## MnZn6CoN2 [I4/mmm]
PET-OMat-S (machine-learned potential) results
K_0: 81 GPa

## InMgAgS3 [Cm, no. 8]
PET-OMat-S (machine-learned potential) results
K_0: 51 GPa

## BiSnNb6 [Pm-3, no. 200]
DFT-HSE06 results
K_0: 177 GPa

## Al3Rh2Ru [P4/mmm, no. 123]
PET-OMat-S (machine-learned potential) results
K_0: 191 GPa

## AuPdBa2P2 [P-6m2, no. 187]
DFT-PBEsol results
K_0: 72 GPa

## AuAsTe4 [C2/m, no. 12]
DFT-PBEsol results
K_0: 71 GPa

## AgPdIn2Bi2 [F222]
DFT-PBEsol results
K_0: 76 GPa

## Zr2WTaC4 [Pmm2, no. 25]
DFT-PBEsol results
K_0: 257 GPa

## Cu3Mg2Sb [R-3m, no. 166]
DFT-PBEsol results
K_0: 88 GPa

## Zn2CuBa [R3m, no. 160]
DFT-PBEsol results
K_0: 48 GPa

## Na2KCsS2 [P4mm, no. 99]
DFT-PBEsol results
K_0: 24 GPa

## Pb4Se2STe [Cmmm, no. 65]
MACE-MPA-0 (machine-learned potential) results
K_0: 43 GPa

## MgBa3O4 [Pm-3m, no. 221]
MACE-MPA-0 (machine-learned potential) results
K_0: 71 GPa

## LiRbBr2 [Immm, no. 71]
vdW-DF2 results
K_0: 17 GPa

## Pt3Ru5 [Amm2, no. 38]
DFT-PBEsol results
K_0: 325 GPa

## In2KCs2I5 [C2/m, no. 12]
DFT (LDA) results
K_0: 16 GPa

## CdPb4STe4 [R-3m, no. 166]
PET-OMAD-S (machine-learned potential) results
K_0: 45 GPa

## CaClI [C2/m, no. 12]
rVV10 results
K_0: 17 GPa

## CsBrF2 [Pnnm]
PET-MAD-S 1.6 (machine-learned potential) results
K_0: 11 GPa

## SnSiO4 [Pnc2, no. 30]
DFT-PBEsol results
K_0: 215 GPa

## AuLu2O2 [I4/mmm, no. 139]
MACE-MPA-0 (machine-learned potential) results
remark: doubtful: it relaxed to a cell whose proportions differ from the given one's by over 8%
K_0: 69 GPa

## ZrSi2C3 [Pmm2, no. 25]
PET-MAD-S 1.6 (machine-learned potential) results
K_0: 179 GPa

## Cs3RbNa2As2 [P3m1]
SG4 results
K_0: 11 GPa

## ZrGeO4 [I41/amd, no. 141]
rigid-ion Morse (force field) results
K_0: 234 GPa
measured: ZrGeO4 (I41/a): bulk modulus = 238 GPa (high-pressure angle-dispersive powder X-ray diffraction)

## In2TlK3I6 [Cm, no. 8]
DFT-PBEsol results
K_0: 15 GPa

## Ag3Na2KSbP [R3m, no. 160]
DFT-PBEsol results
K_0: 31 GPa

## Mg3Zn2O5 [R-3m]
DFT-PBEsol results
K_0: 171 GPa

## PbCa4O5 [I4/m, no. 87]
DFT-PBEsol results
K_0: 111 GPa

## SnHgSe2 [P4/mmm, no. 123]
SevenNet-l3i5 (machine-learned potential) results
K_0: 50 GPa

## CuRu2Mo3 [P4/mmm, no. 123]
PET-MAD-S 1.6 (machine-learned potential) results
K_0: 222 GPa

## CdMg3O4 [Pmm2, no. 25]
DFT-PBEsol results
K_0: 125 GPa

## YAuNiGe2 [I-4m2]
PET-OMat-S (machine-learned potential) results
K_0: 104 GPa